DFT results

crystal & symmetry & system & method & mean atomic volume [Å^3/atom] & expt. \\
\hline
Bi2O2Se & I4/mmm, #139 & -1.6% uniaxial deformation along [001] & PET-OMat-S+D3(BJ) (machine-learned potential) & 18.2 & unstrained Bi2O2Se (I4/mmm): volume = 18.49 Å³/atom (diffraction) \\